Computed values

Crystal & Space group & System & Functional & Remark & Result & observed \\
\hline
face-centered cubic Pt(111) surface & - & 15.9 Å film & GGA-PBE & - & E_vac − EF 5.64 eV & work function = 5.7 eV (fcc, (111) face) \\
Cu1 Li2 Mo1 O8 W1 & P1 & - & r²SCAN & - & mean atomic volume 10.7 Å³ per atom & - \\
GaAlP2 & Pmc21 & (010) surface, 13.3 Å film & revPBE+D3(BJ) & doubtful: it includes the strain energy of another functional's geometry & E_surf 1.23 J m⁻² & - \\
Cd1 S4 Se1 Zn4(11-20) surface & R3m & 7.9 Å film & GGA-PBE & - & electron affinity (EA) 3.90 eV & - \\
B2 Y1 & - & film with its surfaces parallel to the (11-20) planes, about 12 Å thick, with Hf for the outermost Y & GGA-PBEsol & - & ⟨dNN⟩ 2.056 Å; distance between the outermost atomic planes 9.536 Å; dNN between a substituted site and the rest of the film 2.564 Å & - \\
thortveitite-type Sc2Si2O7 & - & - & PET-OMat-S+D3(BJ) (machine-learned potential) & - & mean atomic volume 11.6 Å³ per atom & volume = 11.47 Å³/atom (diffraction) \\
NbWAl10 & P312 & Zr substituting for Nb, 1 in 4 & GGA-PBE & doubtful & density of electronic states g(E) within roughly 0.4 eV on either side of the Fermi level 0.340 states/eV per atom & - \\
InCl & Cmcm & (001) surface, 9.0 Å film & GGA-PBE & doubtful: it includes the strain energy of another functional's geometry & E_surf 0.10 J m⁻² & - \\
hexagonal YSi2 & - & V_{Y}^{0} defect, 24-atom cell & GGA-PBE & - & density of electronic states g(E) within roughly 0.4 eV on either side of the Fermi level 0.507 states/eV per atom & - \\
Au1 Mg3 & P63/mmc & Cu_{Au} defect, 1 in 8 & GGA-PBE & - & lattice constant a 4.696 Å; unit-cell edge length c 8.518 Å; doped-site bond distance d_avg, averaged over the 11 nearest neighbours 2.910 Å; volumetric strain based on volume per atom -0.545 % & - \\
Ge1 O4 Sn2 Zn1 & Pm & - & HSE06@PBE & - & computed band gap 0.82 eV & - \\
β-Ge3N4(0001) surface & - & 7.8 Å film & HSE06@PBE & - & computed direct gap Eg,dir 1.853 eV & - \\